How well do first-principles methods describe C6H6N2O2 (P21/c)?

Volume
- calculated, r2SCAN+rVV10: 8.69 Å³/atom
- experiment: 10.03 Å³/atom (298 K, diffraction)
- experiment: 9.28 Å³/atom (296 K, diffraction)